According to vdW-DF-cx, Sn2WTa5 in P-4m2 (remark: doubtful: it includes the strain energy of another functional's geometry) has a ΔH_mix relative to W3Sn (Pm-3n) and Ta3Sn (Pm-3n) of -40.60 meV per atom.

According to r2SCAN meta-GGA, the (11-20) surface of LaZnSi in P-6m2 (16.7 Å film) has a calculated band gap E_g of 0.00 eV.

At the SCAN level, a (110)-oriented surface of cadmium diarsenide in Pna21 (slab thickness = 9.9 Å) (remark: doubtful: it includes the strain energy of another functional's geometry) shows a specific surface energy of 0.44 J/m^2.

According to HSE06 hybrid DFT, a (100)-oriented surface of Cd2Au4Ca in I4/mmm (slab thickness = 3.5 Å) (remark: doubtful: it includes the strain energy of another functional's geometry) has a specific surface energy of 0.97 J/m^2.

At the DFT (PBEsol) level, a neutral Te-on-Ga antisite defect in AlGaIn2Te4 in I-42m (supercell size: 32 atoms) shows a calculated electronic gap between occupied and empty levels of 0.000 eV.

According to PET-MAD-S 1.6 (machine-learned potential), YZrSe3 in P21/m has an atomic volume of 24.3 Å3/atom.

At the DFT (PBEsol) level, the (11-20) surface of Au5CuSn6 in P-31m (11.2 Å film) shows a mean density of states in a window of roughly ±0.2 eV centred on E_F of 0.473 states/eV per atom.

According to BEEF-vdW, a (001)-oriented surface of TiW2HfO8 in Immm (slab thickness = 10.3 Å) has a work function Φ of 5.14 eV.

According to PET-OMat-S (machine-learned potential), Pt3Ir in P4/nmm has a formation enthalpy of 0.00 eV/atom.

According to HSE06 hybrid DFT, the neutral Ge vacancy in Hf5Ge3N in P63/mcm (supercell size: 36 atoms) has a mean density of states in a window of roughly ±0.4 eV centred on E_F of 0.356 states/eV per atom.

According to HSE06 hybrid DFT, Ir at the Pt position in B20 AlPt in P213 (1 in every 16 substituted) has an energy of substitution of 0.77 eV.

At the rVV10+U level, Sn at the As position in ZnPdLa2As2O2 in P-4m2 (1 in every 8 substituted) shows a mean density of states in a window of roughly ±0.4 eV centred on E_F of 0.340 states/eV per atom.

According to DFT-LDA, Bi4HgZnRb4Cs4 in C2/m has a calculated band gap E_g of 0.27 eV.

At the HSE12s level, W2Mo5C7 in P-6m2 shows a bulk modulus B of 414 GPa.

According to HSE06 hybrid DFT, the neutral Ge vacancy (next to 1 Si and 3 Sn) in SnGe4Si9 in R3m (42 atoms per supercell, pure elements as reference) (remark: doubtful: it includes the strain energy of another functional's geometry) has a defect formation energy of 0.96 eV.

According to HSE06 hybrid DFT, a (010)-oriented surface of InScYN3 in Pmmn (slab thickness = 11.8 Å) has an electron affinity χ of 2.08 eV.

At the DFT-LDA level, a neutral I vacancy (site 1 of 2) in KNa2ScI6 in R3 (30-atom cell, from the pure elements) (remark: doubtful: it includes the strain energy of another functional's geometry) shows a defect formation energy of 3.33 eV.

According to HISS, Ta6W6S12SbTe11 in P31m has a mean density of states in a window of roughly ±0.4 eV centred on E_F of 0.390 states/eV per atom.

At the HSE06 hybrid DFT level, a (100) film of LaAu3Al3 (about 9 Å thick (on the ordered crystal's own axes), with In for the outermost Al) shows a work function Φ of 4.10 eV.

According to HSE06 hybrid DFT, Fe substituting for Ni in YbNi4Cd in F-43m (1 in 16) (remark: doubtful) has a mean density of states in a window of roughly ±0.4 eV centred on E_F of 0.389 states/eV per atom and a total spin magnetic moment of the cell of 9.077 μB.

At the r2SCAN meta-GGA level, trilithium antimonide in Immm shows an atomic volume of 17.5 Å3/atom. Experimentally, Li3Sb (Fm-3m) has a volume of 17.75 Å³/atom (diffraction).

According to r2SCAN meta-GGA, CoRuMg2Sb2 in C2/c has a lattice constant a of 8.556 Å, a lattice constant b of 12.37 Å and a lattice constant c of 5.997 Å.

At the PET-OMAD-S (machine-learned potential) level, Al2PtBa in Cmcm (remark: without LO-TO splitting) shows a top zone-centre optical mode of 336 cm⁻¹.

At the DFT (PBEsol) level, a neutral Zr-on-Ir antisite defect in GaIrZr4 in I422 (supercell size: 24 atoms) shows a mean density of states in a window of roughly ±0.4 eV centred on E_F of 1.051 states/eV per atom.